At the LAK level, chromium diboride (space group R-3m) (-2.4% biaxial strain in the (10-10) plane) shows a calculated VBM–CBM gap of 0.00 eV. In experiments on unstrained CrB2 (P6/mmm), the band gap is 0 eV (a metal, no gap).
According to r2SCAN+D3(BJ), ICl3 (space group P-1) (at 0.5 GPa) has a calculated VBM–CBM gap of 1.77 eV.